Calculated properties

Within HSE06, LaAgOSe (space group P4/nmm) is found to have an elastic constant C13 of 47.06 GPa, an elastic constant C33 of 86.37 GPa, an elastic constant C44 of 31.35 GPa, a VRH Poisson's ratio of 0.283, a polycrystalline longitudinal elastic wave velocity v_l of 4.115 km/s and a transverse sound velocity v_t of the polycrystalline aggregate of 2.264 km/s.

Ti3NbIn2 (space group P4/mmm) (at 10 GPa) was studied in PBEsol (remark: without LO-TO splitting), where its highest Γ-point phonon frequency equals 278 1/cm.

Within HSE06, Mg2Cd3ZnO6 (space group C2) is found to have a calculated band-gap energy of 2.5 eV.

Within DD-RSH-CAM, Ca8SeSTe6 (space group Pmm2) is found to have a calculated band-gap energy of 3.8 eV.

Within PET-MAD-S 1.6 (machine-learned potential), ordered In0.5Al0.5Si (space group P4/mmm) is found to have a formation energy of 0.4 eV per atom.

Measurements on unstrained MoPt2 (Immm) find a volume of 15.06 Å³/atom (diffraction). MoPt2 (space group Immm) (+0.8% biaxial strain parallel to (100)) was studied in PET-OMat-S (machine-learned potential), where its volume equals 16 Å³ per atom.

Within PBEsol, Al3Pd2Sr (space group P6/mmm) is found to have an elastic constant C33 of 189.2 GPa, an elastic constant C44 of 49.76 GPa, a VRH Poisson's ratio of 0.289, a polycrystalline longitudinal elastic wave velocity v_l of 5.283 km/s, a transverse sound velocity v_t of the polycrystalline aggregate of 2.876 km/s and a Debye temperature (elastic) of 361.0 K.

Within PBEsol, lead dioxide (space group C2/m) (uniaxial [010] strain of +2%) is found to have a density of states within about 0.2 eV of the Fermi energy of 0.169 states/eV per atom, an energy relative to the unstrained structure of 2.665 meV/atom and a uniaxial normal stress (compression negative) of 2.834 GPa.

Al2As4BGa (space group Pmm2) was studied in SOGGA11-X, where its calculated direct band gap equals 3.334 eV.

ordered Mg0.25Zn0.75O (space group R-3m) (under 2 GPa) was studied in r²SCAN, where its unit cell dimension a equals 3.001 angstrom, its c lattice constant equals 29.37 angstrom, its crystal density equals 6.186 g/cm^3, its mean nearest-neighbour distance equals 2.115 angstrom, its d_min(Zn–first shell) equals 2.128 angstrom and its longest Zn–X distance (X = first-shell neighbor) equals 2.137 angstrom.

AgAlSe4Si (space group I-4) (uniaxial [001] strain of -2%) was studied in PBEsol, where its lowest zone-center optical phonon frequency (negative if imaginary) equals 50.51 1/cm, its relative permittivity ε_r (electronic contribution, averaged over directions) equals 7.594, its mean long-wavelength refractive index equals 2.756 and its extraordinary minus ordinary refractive index equals -0.061.

RuTaTiW (space group F-43m) (keeping the TaWMoRu lattice) was studied in LDA, where its density of states within about 0.2 eV of the Fermi energy equals 0.537 states/eV per atom and its average Fermi velocity equals 4.794 10⁵ m/s.